Crystal & Symmetry & System & Method & Remark & Result & experiment \\
\hline
CdCu3S4 & P4mm & - & r2SCAN & doubtful: it includes the strain energy of another functional's geometry & formation energy -0.13 eV/atom & - \\
NaHZnP$_{2}$O$_{7}$ & #2 & - & PBE & - & atomic volume 11.4 Å3/atom & volume 10.75 Å³/atom (diffraction) \\
Ti$_{3}$CN$_{2}$ & #164 & [0001]–[11$\bar{2}$0] shear strain: +4.5% & PET-OMAD-S (machine-learned potential) & - & ΔE vs. the undeformed cell 12.04 meV/atom; shear component of the stress tensor 9.063 GPa & - \\
AsBi$_{3}$ & #8 & - & optB88-vdW & - & electronic density of states near the Fermi level (within about 0.2 eV) 0.270 states/eV per atom; average Fermi velocity 7.068 10⁵ m/s & - \\